We ran revTPSS on trigonal CGeSn [P3m1] (remark: doubtful: it includes the strain energy of another functional's geometry) and found that its formation energy is 1.41 eV/atom.

When hexagonal Ge2SiTi3W3 [P-62m] is calculated with revPBE, the formation energy is -0.37 eV/atom.

When rhombohedral C2NbSi [R3m] is calculated with GGA-PBEsol, the formation energy is 0.13 eV/atom.

We ran GGA-PBE on trigonal As2GePb [P3m1] (remark: doubtful: it includes the strain energy of another functional's geometry) and found that its formation energy is 0.06 eV/atom.

When tetragonal O6SnSr2Ti [P4/mmm] (initial symmetry P4/mmm) is calculated with r²SCAN, the formation energy is -2.98 eV/atom.

We ran PET-OMAD-S (machine-learned potential) on trigonal ordered Hg0.5Mg0.5S0.75Se0.25 [P3m1] and found that its formation energy is -0.78 eV/atom.

We ran PET-OMat-S (machine-learned potential) on CaCu5-type Ni5Th and found that its formation energy is -0.41 eV/atom. In experiments on it, the formation enthalpy is -208.8 kJ/mol, or -0.3607 eV/atom (high-temperature direct synthesis calorimetry).

We ran GGA-PBE on ZnMnTe2 [Cm] and found that its formation energy is -0.47 eV/atom.

We ran GGA-PBE on tetragonal B4Fe4Y [P4_2/n] and found that its formation energy is -0.49 eV/atom.

We ran PBE+D3(BJ) on MgGeN2 [P3m1] and found that its formation energy is -0.45 eV/atom.

When orthorhombic Al2Ga2Sr [Imm2] is calculated with GGA-PBE, the formation energy is -0.33 eV/atom.

When cubic perovskite KSnI3 [Pm-3m] is calculated with SevenNet-0 (machine-learned potential), the formation energy is -0.99 eV/atom.

When WRuAgAl [F-43m] is calculated with GGA-PBEsol (remark: doubtful: it includes the strain energy of another functional's geometry), the formation energy is 0.19 eV/atom.

We ran SevenNet-l3i5 (machine-learned potential) on orthorhombic V3Zn [Pmm2] (remark: doubtful: it relaxed to a cell whose proportions differ from the given one's by over 8%) and found that its formation energy is 0.08 eV/atom.

We ran PBE+D3(BJ) on alpha-LiNOSi and found that its formation energy is -1.97 eV/atom.

We ran GGA-PBE on monoclinic ordered Mg0.75Zn0.25O [C2/m] and found that its formation energy is -2.37 eV/atom.

When orthorhombic Mo3S8Ti [Imm2] is calculated with DFT-LDA, the formation energy is -1.30 eV/atom.

When orthorhombic ordered Cd3Si0.5Ge0.5O [Imm2] is calculated with SevenNet-l3i5 (machine-learned potential), the formation energy is -0.17 eV/atom.

When NbTi3O8 [C2/m] is calculated with GGA-PBEsol, the formation energy is -3.03 eV/atom.

When monoclinic Pt7Si8Ti [Pm] is calculated with MACE-MPA-0 (machine-learned potential), the formation energy is -0.67 eV/atom.

When trigonal CuNi [P-3m1] is calculated with SevenNet-l3i5 (machine-learned potential), the formation energy is 0.01 eV/atom.

When tetragonal FeGa2Ge2Mo [P-4m2] is calculated with PET-OMat-S (machine-learned potential), the formation energy is -0.02 eV/atom.

When orthorhombic ordered Ta0.2Nb0.8N [Amm2] is calculated with TPSS (remark: doubtful: it includes the strain energy of another functional's geometry), the formation energy is -1.23 eV/atom.

When tetragonal ordered Rb0.5Na0.5PbCl3 [P4/mmm] is calculated with MACE-MPA-0 (machine-learned potential), the formation energy is -1.46 eV/atom.

When monoclinic HfNb3Si4 [Pm] is calculated with GGA-PBEsol, the formation energy is -0.69 eV/atom.

When cubic AlHf2KO6 [Fm-3m] is calculated with MACE-MPA-0 (machine-learned potential), the formation energy is -2.53 eV/atom.

We ran GGA-PBE on hexagonal Co2Ga6Tm3Y [P6_3/mmc] and found that its formation energy is -0.59 eV/atom.

When hexagonal FeMnSi [P6_3/mmc] is calculated with GGA-PBE (remark: doubtful: it includes the strain energy of another functional's geometry), the formation energy is -0.29 eV/atom.

When hexagonal ReSe4V [P-6m2] is calculated with PBE+D3(BJ), the formation energy is -0.42 eV/atom.

We ran r²SCAN on W2O3Te3 [Cmm2] (remark: doubtful: it includes the strain energy of another functional's geometry) and found that its formation energy is -0.88 eV/atom.

When rhombohedral CSi9 [R3m] is calculated with SCAN (remark: doubtful: it includes the strain energy of another functional's geometry), the formation energy is 0.19 eV/atom.

When Zn5STe4 [R3m] is calculated with PET-MAD-S 1.6 (machine-learned potential), the formation energy is -0.63 eV/atom.